Nd3GaTe2 (C2/m, No. 12) | hybrid DFT (HSE06) (remark: 4f moments left out) | net moment 0.00 μB/atom
ordered MgSe0.8S0.2 (Immm, No. 71) | phonons at Γ and the response to a field (r2SCAN) | static permittivity, as AMSET was given it 17.4 | polar phonon's effective energy 40 meV
wurtz-stannite AgCd2GaS4 | HSE06 with spin-orbit coupling where it matters, averaged at 300 K, over all directions | mean hole mass in HSE06 1.07 mₑ
LaHo3S6 (P2_1/m, No. 11), (10-1) slab | DFT (r2SCAN) | surface energy 0.80 J/m2
grattarolaite (Fe3O3(PO4)) (R3m, No. 160) | DFT (r2SCAN) | largest atomic moment 3.71 μB | magnetisation 0.00 T | lead of parallel spins over the best other order -247 meV per magnetic atom; vs measured: ordered moment = 4.14 μB (rhombohedral, for Fe, neutron powder diffraction)
Pb4Hf3TeO13 (R3m, No. 160) | crystal optics for second-harmonic generation (r2SCAN's bands, shifted to HSE06's gap) | birefringence at 1064 nm 0.012
Mn4Al11 (P-1), (01-1) surface | DFT (r2SCAN) | surface energy 1.51 J/m2
YTaB4 (P6/mmm, No. 191) | DFT (r2SCAN) | bulk modulus 233 GPa